Computed values

Q: What does r2SCAN meta-GGA give for AgCuAl$_2$O$_4$ (P-6m2)?
A: The calculated electronic band gap is 1.26 eV.

In experiments on CuInSe0.5S1.5 (alloy, I-42d), the band gap is 1.33 eV (film, 295 K, optical transmission).
Task: estimate the r2SCAN meta-GGA result for Cu2In2SeS3 (C2).
Answer: calculated electronic band gap 0.29 eV

Task: estimate the r2SCAN+rVV10 result for C$_{12}$H$_{18}$Al$_2$Cl$_6$S$_2$ (C2/c).
Answer: calculated electronic band gap 4.43 eV

Task: estimate the r2SCAN meta-GGA result for Ti$_2$V$_2$C$_3$ (C2/m).
Answer: calculated electronic band gap 0.00 eV

Q: What does HSE06 hybrid DFT give for a randomly substituted solid solution of Sr$_2$V$_{0.75}$Cr$_{0.25}$O$_4$ (I4/mmm)?
A: The calculated electronic band gap is 1.76 eV.

Q: What does HSE06 hybrid DFT give for a randomly substituted solid solution of SrMo$_{0.5}$Ru$_{0.5}$O$_3$ (Pm-3m)?
A: The calculated electronic band gap is 0.65 eV.

When Cd0.25Zn0.75Se (alloy, F-43m) is measured, the band gap is 2.46 eV (film, 15 K, photoluminescence).
Q: What does HSE06 hybrid DFT give for a randomly substituted solid solution of Cd$_{0.25}$Zn$_{0.75}$Se (P6$_3$mc)?
A: The calculated electronic band gap is 2.20 eV.

Task: estimate the r2SCAN+rVV10 result for Y$_2$CoC (Immm).
Answer: calculated electronic band gap 0.00 eV

Task: estimate the HSE06 hybrid DFT result for a randomly substituted solid solution of ZnAl$_{0.5}$Ga$_{1.5}$O$_4$ (Fd-3m).
Answer: calculated electronic band gap 4.73 eV

Task: estimate the HSE06 hybrid DFT result for a random alloy of CaCr0.5Al1.5O4 (Pnma).
Answer: calculated electronic band gap 4.93 eV

Task: estimate the HSE06 hybrid DFT result for a random alloy of SrMo0.75Cr0.25O4 (I41/a).
Answer: calculated electronic band gap 4.22 eV

Task: estimate the r2SCAN meta-GGA result for Ca$_2$PtGe$_3$ (P6/mmm).
Answer: calculated electronic band gap 0.00 eV

Task: estimate the HSE06 hybrid DFT result for a random alloy of Ba0.1Ca0.9WO4 (I41/a).
Answer: calculated electronic band gap 5.75 eV

Task: estimate the HSE06 hybrid DFT result for a random alloy of MgSi0.125Ge0.875P2 (I-42d).
Answer: calculated electronic band gap 2.09 eV

Q: What does r2SCAN+rVV10 give for BaCaNi (C2/m)?
A: The calculated electronic band gap is 0.00 eV.

Task: estimate the HSE06 hybrid DFT result for a random alloy of Bi0.25Sc0.75FeO3 (R3c).
Answer: calculated electronic band gap 2.92 eV

Task: estimate the HSE06 hybrid DFT result for a random alloy of Co0.75Mg0.25F2 (P42/mnm).
Answer: calculated electronic band gap 5.00 eV

Task: estimate the HSE06 hybrid DFT result for a random alloy of YTi0.5Al0.5O3 (Pnma).
Answer: calculated electronic band gap 2.29 eV

Task: estimate the r2SCAN meta-GGA result for CuSeO$_4$ (P2$_1$/m).
Answer: calculated electronic band gap 1.18 eV

Task: estimate the HSE06 hybrid DFT result for a randomly substituted solid solution of In$_{0.75}$Bi$_{0.25}$N (P6$_3$mc) (remark: The cell didn't keep the structure that is given, since its atoms moved up to 1.4 Å from their sites, so its values are those of a distorted form).
Answer: calculated electronic band gap 1.11 eV

Task: estimate the HSE06 hybrid DFT result for a randomly substituted solid solution of Mg$_{0.714}$Zn$_{0.286}$V$_2$O$_6$ (C2/m).
Answer: calculated electronic band gap 4.04 eV

Q: What does r2SCAN meta-GGA give for gamma-Y$_2$Si$_2$O$_7$?
A: The calculated electronic band gap is 5.62 eV.

Task: estimate the HSE06 hybrid DFT result for a randomly substituted solid solution of Fe$_{0.5}$In$_{1.5}$O$_3$ (R-3c).
Answer: calculated electronic band gap 3.02 eV

Q: What does HSE06 hybrid DFT give for a randomly substituted solid solution of Cu$_{1.9}$P$_{0.1}$O (Pn-3m) (remark: The cell didn't keep the structure that is given, since its atoms moved up to 1.1 Å from their sites, so its values are those of a distorted form)?
A: The calculated electronic band gap is 0.57 eV.

Task: estimate the HSE06 hybrid DFT result for a randomly substituted solid solution of In$_{0.754}$Ga$_{0.246}$P (F-43m).
Answer: calculated electronic band gap 1.66 eV

Task: estimate the HSE06 hybrid DFT result for a randomly substituted solid solution of CaV$_{1.75}$Sc$_{0.25}$O$_4$ (P2$_1$/c).
Answer: calculated electronic band gap 2.75 eV

Task: estimate the HSE06 hybrid DFT result for a randomly substituted solid solution of Zr$_{0.762}$Mo$_{0.238}$S$_2$ (P-3m1).
Answer: calculated electronic band gap 0.65 eV

Q: What does r2SCAN+rVV10 give for BiSe$_2$ (C2/m)?
A: The calculated electronic band gap is 0.45 eV.

Q: What does HSE06 hybrid DFT give for a random alloy of In1.792Al0.208O3 (R-3c)?
A: The calculated electronic band gap is 2.83 eV.

Q: What does HSE06 hybrid DFT give for a randomly substituted solid solution of InP$_{0.378}$Sb$_{0.622}$ (F-43m)?
A: The calculated electronic band gap is 0.50 eV.

Task: estimate the r2SCAN+rVV10 result for RhGeTe$_3$ (R-3).
Answer: calculated electronic band gap 0.31 eV

Q: What does HSE06 hybrid DFT give for a randomly substituted solid solution of PbTe$_{0.371}$Se$_{0.629}$ (Fm-3m)?
A: The calculated electronic band gap is 0.86 eV.